Calculated properties

BeAsP in Pna2_1 by hybrid DFT (HSE06) -> formation energy per atom -0.30 eV/atom
LiZnSCl in R3m by DFT (r2SCAN) -> volume per atom 20.2 Å³/atom
AlScY2N in P4/mmm by DFT (r2SCAN) -> volume per atom 20.2 Å³/atom
Li3MgGeP3 in P21/m, no spin by DFT (r2SCAN) -> formation energy per atom -0.59 eV/atom
RuBa3H6O in P4/mbm by DFT (r2SCAN) -> D_calc 5.55 g/cc, energy relative to competing phases 25 meV atom⁻¹, atomization energy per atom 3.68 eV/atom
(20-21) YO2F surface in P-6m2 by r2SCAN+rVV10 (remark: perhaps lowered by a distortion) -> γ_surf 0.61 J/m²
CdMnO3 in Pnma, (120) surface by r2SCAN+U -> γ_surf 1.31 J/m²
Mo2NaO4 in P-1, no spin by hybrid DFT (HSE06) -> calculated smallest direct gap 0.87 eV, D_calc 5.44 g/cc
PdBe3Te4 in P4_2/mmc, temperature: 300 by r2SCAN+rVV10 -> lattice contribution to the thermal conductivity at 300 K, maximized over direction (Boltzmann equation, r2SCAN functional) 28.40 W/m·K, direction-averaged phonon thermal conductivity of the isotopically pure crystal at 300 K from the Boltzmann transport equation with r2SCAN 25.35 W/m·K, four-phonon (4ph) share of scattering among the phonons responsible for heat transport at 300 K from the Peierls–Boltzmann equation in r2SCAN 7.2 %, phonon mean free path at 50% cumulative lattice thermal conductivity at 300 K (BTE, r2SCAN) 78.8 nm, lattice thermal conductivity along the a axis at 300 K from the Boltzmann transport equation with r2SCAN 28.40 W/m·K, b-axis κl at T = 300 K obtained by solving the BTE with the r²SCAN functional 28.40 W/m·K
ordered Hf0.75Zr0.25O2 in I-42m by DFT (r2SCAN) -> formation energy per atom -3.74 eV/atom
MnZnS2 in Pna2_1 by hybrid DFT (HSE06) -> calculated band-gap energy 3.67 eV
(20-1) Ca5B3O9F surface in Cm by DFT (r2SCAN) -> γ_surf 0.68 J/m²
In8Au5Cs2 in P3m1 by DFT (r2SCAN) -> rigidity modulus 14 GPa, elastic modulus 36 GPa
LiCu3H4 in Pnma by hybrid DFT (HSE06) -> volume per atom 8.8 Å³/atom
SnKSb in P6_3mc, temperature: 300 by DFT (r2SCAN) -> lattice contribution to the thermal conductivity at 300 K, maximized over direction (Boltzmann equation, r2SCAN functional) 2.65 W/m·K, direction-averaged phonon thermal conductivity of the isotopically pure crystal at 300 K from the Boltzmann transport equation with r2SCAN 2.25 W/m·K, four-phonon (4ph) share of scattering among the phonons responsible for heat transport at 300 K from the Peierls–Boltzmann equation in r2SCAN 17.9 %, phonon mean free path at 50% cumulative lattice thermal conductivity at 300 K (BTE, r2SCAN) 34.4 nm, lattice thermal conductivity along the a axis at 300 K from the Boltzmann transport equation with r2SCAN 2.65 W/m·K, b-axis κl at T = 300 K obtained by solving the BTE with the r²SCAN functional 2.65 W/m·K
(101) GaNi14As surface in P4/mmm by DFT (r2SCAN) -> γ_surf 1.79 J/m²
Al7Ga2Li11 in R-3m by DFT (r2SCAN) -> rigidity modulus 32 GPa, elastic modulus 78 GPa
Be4WO7 in F-43m by DFT (r2SCAN) -> formation energy per atom -2.72 eV/atom
LiBC (lithium borocarbide) in P6_3/mmc, (0001) slab by DFT (r2SCAN) -> γ_surf 1.25 J/m²
alpha-NaFeO2-type HfSrN2 in R-3m by r2SCAN with the gap of HSE06, with independent particles -> thin-film extinction coefficient (k) at λ = 248 nm 1.10, film n at 248 nm 2.32
PH7ClF3 in P1 by r2SCAN, static, by perturbation theory -> maximum static SHG coefficient for parallel polarizations 4.42 pm/V, powder average of the second-order non-linear coefficient d at zero frequency 2.52 pm/V
majindeite (Mo3Mg2O8) by Boltzmann equation in r2SCAN+U -> wave-like tunneling fraction of the lattice thermal conductivity at 300 K from the Boltzmann transport equation with r2SCAN+U 1.90 %, lattice thermal conductivity anisotropy κ_max/κ_min at 300 K (r2SCAN+U, BTE) 1.87, lowest directional κL at 300 K (r2SCAN+U, phonon BTE) 12.07 W/m·K, mean relative phonon linewidth at 300 K (BTE, r2SCAN+U) 0.80 %, r2SCAN+U direction-averaged lattice thermal conductivity κL at 300 K 19.1 W/m·K
Al2Fe3Si3 in P-1 by the RPA on the bulk modulus (on r2SCAN's orbitals) -> B_RPA 166 GPa; vs experiment: bulk modulus = 152 GPa (polycrystal, 98% dense, ultrasonic sound velocities)
ordered Hg0.5Cd0.5S in I-42d, temperature: 300, grain: 50, mass of: Hg, mass: 112.4 by Boltzmann equation in PET-MAD, on a structure that the potential relaxed and DFT didn't, with Hg's mass set to 112.4 -> average lattice thermal conductivity at 300 K from the Boltzmann transport equation (machine-learned potential, mass of one element changed) 1.01 W/m·K, κL along the highest-κL direction with one element's mass modified (BTE, MLIP, 300 K) 1.10 W/m·K, smallest eigenvalue of κ_lat (MLIP, phonon BTE, T = 300 K, one element's mass altered) 0.97 W/m·K, MLIP-BTE phonon thermal conductivity anisotropy factor (highest/lowest direction) at 300 K with one element's atomic mass modified 1.14, directionally averaged lattice thermal conductivity of the isotopically pure crystal at 300 K from the Boltzmann transport equation using a machine-learned interatomic potential, with a modified mass for one element 1.02 W/m·K, phonon ⟨Γ/ω⟩ at 300 K (MLIP, BTE, modified mass for one element) 6.32 %
ZrB2 (zirconium boride) in Cmmm by DFT (r2SCAN) -> net magnetic moment μ 0.00 μB/atom
RbNbSe3 in P212121, (111) surface by r2SCAN+rVV10 (remark: perhaps lowered by a distortion) -> γ_surf 0.39 J/m²
HgAuCu in F-43m by r2SCAN+rVV10 -> formation energy per atom 0.12 eV/atom
ordered HgW1.5Mo0.5Se4 in P-3m1, temperature: 600, bands: hse06, carriers: electrons, doping: 19 by strained cells' levels (r2SCAN, without spin-orbit coupling) -> electron deformation potential 1.6 eV
W4ZrY7N16 in P-1 by DFT (r2SCAN) -> calculated smallest direct gap 0.42 eV
MoTiB4 in P6/mmm, spin-orbit: if heavy by DFT (r2SCAN) -> logarithmic moment ω_log of the Eliashberg spectral function at the r2SCAN level, after any spin-orbit correction 29.1 meV, r2SCAN London penetration depth λL in the clean limit, including any SOC correction 40 nm, r2SCAN superconducting coherence length in the clean limit, including any spin-orbit correction 52 nm, relative spread of the superconducting gap over the Fermi surface (r2SCAN, with any SOC correction) 59 %, λ⟨ω²⟩ (r2SCAN, with any SOC correction) 1484 meV²
InBi2O5 in Pnma by DFT (r2SCAN) -> net magnetic moment μ 0.00 μB/atom
CuAg2AsS4 in C2 by hybrid DFT (HSE06) -> net magnetic moment μ 0.00 μB/atom